Calculated properties

compound, space group, case, theory, result, experimental value
ZrMo2O8, C2/c, -, r²SCAN, lattice constant a 11.48 Å; lattice constant b 7.921 Å; lattice constant c 7.480 Å; density 4.748 g/cm³; mean distance to the nearest neighbour 1.828 Å; β of the conventional cell 122.3 °, "a = 11.424, b = 7.93, c = 7.461 Å (single crystal, 293 K, single-crystal X-ray diffraction, on the paper's own axes), density = 4.771 g/cm³ (monoclinic, powder, X-ray density, X-ray diffraction)"
AlB2N3, #156, uniaxial [11-20] strain of +0.5%, r²SCAN, lattice constant a 2.753 Å; lattice constant c 6.760 Å; density 3.381 g/cm³; mean distance to the nearest neighbour 1.592 Å; shortest distance from N to its first shell of neighbours 1.522 Å; mean transverse strain -0.094 %, -
Ca3Al2Te6, R3, -, GGA-PBEsol, lattice constant a 8.588 Å; lattice constant c 18.91 Å; density 3.877 g/cm³; mean distance to the nearest neighbour 2.732 Å; shortest distance from Al to its first shell of neighbours 2.571 Å; longest distance from Al to its first shell of neighbours 2.723 Å, -
VTiCN, #160, -, r²SCAN, lattice constant a 2.963 Å; lattice constant c 14.60 Å; density 5.601 g/cm³; mean distance to the nearest neighbour 2.083 Å, -